First-principles data

TlFe3Te3 (P21/m); r2SCAN meta-GGA; volume 23.3 Å³ per atom [expt.: TlFe3Te3 (P63/m): volume 22.84 Å³/atom (diffraction)]
rock-salt rubidium fluoride (Fm-3m, #225); PBE0; calculated electronic band gap 8.30 eV [expt.: band gap 10.3 eV (NaCl structure)]